DFT results

[DFT-HSE06] NiCu₅ (P2/m): mean atomic volume = 12 Å^3/atom
[DFT-r2SCAN] Sr₂CuO₂Cl (R3̄m): formation energy from the elements = -2.4 eV/atom
[DFT-r2SCAN] NaMgP (P-6m2): formation energy from the elements = -0.5 eV/atom
[CHGNet 0.3.0 (machine-learned potential)] baddeleyite titania: min. optical phonon freq. at Γ (imag. as negative) = 120.1 cm⁻¹
[DFT-r2SCAN] ScInCdSe₃ (Cmcm) (remark: doubtful: this method may have relaxed the cell to another structure than the given one): mean clamped-ion dielectric constant = 9.515
[PET-OMat-S (machine-learned potential)] rutile stannic oxide, -0.8% uniaxial strain along [110]: mean atomic volume = 13 Å^3/atom; vs experiment: unstrained SnO2 (P42/mnm): volume = 11.97 Å³/atom (diffraction)
[CHGNet 0.3.0 (machine-learned potential)] AlBNP (Pmm2), -2% biaxial strain in the (010) plane (remark: doubtful: it relaxed to a cell whose proportions differ from the given one's by over 8%): strain-induced change in total energy = 4.207 meV atom⁻¹, direction-averaged in-plane stress σ_ip (positive for tension) = -2.435 GPa
[r2SCAN+D4] CdBeSSe (Pmn2₁): mean clamped-ion dielectric constant = 5.625, long-wavelength refractive index n_∞ averaged over polarisation directions = 2.372